Calculated properties

1. TaW₂MoP₄(11-20) surface (space group P-6m2), 8.1 Å film: HISS calculated band gap 0.00 eV
2. Cu₂ZrS₃(110) surface (space group C2/m), 10.9 Å film: HISS calculated band gap 2.08 eV
3. Ta₂NbW₃Mo₆ (space group Immm): HSEsol calculated band gap 0.00 eV
4. Y₂CBr₂ (space group R-3m), ultrathin sheet, 1 layer: HSEsol+SOC calculated band gap 1.53 eV
5. Ru2Ir2CuAl3 (space group R-3m), (10-10) surface, 6.1 Å film: PBEsol calculated band gap 0.00 eV
6. In₄TiVF₂Cl₈ (space group I4/mmm): HSE06 calculated band gap 0.62 eV
7. IrCo2Ni2Al5 (space group P4mm), (110) surface, 4.1 Å film: PBEsol+DMFT calculated band gap 0.00 eV
8. InAl₃AsSb₃ (space group Cm): HSEsol calculated band gap 0.99 eV
9. YZr4N4 (space group I4/m): HSE06 calculated band gap 0.00 eV
10. Mg₆AuGa, slab cut parallel to the (100) plane, about 7 Å thick ({110} on the underlying tetragonal axes): HSE06 calculated band gap 0.00 eV
11. Pb₃Sn₂SeTe₄(110) surface (space group I4/mmm), 9.5 Å film: HISS calculated band gap 0.88 eV
12. LaAgSeTe (space group R-3m): HISS calculated band gap 2.54 eV
13. beta-RbCO₂(010) surface, 16.9 Å film: HSE06 calculated band gap 0.00 eV
14. ScCuSe₂ (space group C2/m): r2SCAN calculated band gap 0.90 eV
15. SrAg₂SnS₂Se₂ (space group C2): SCAN+rVV10 calculated band gap 0.33 eV
16. Cd₄ZnO₅ (space group R3m): GAM (remark: doubtful: so small a gap may close between the k-points) calculated band gap 0.09 eV; vs measured: Cd0.8Zn0.2O (alloy, Fm-3m): optical gap = 2.52 eV (film, Optical gap)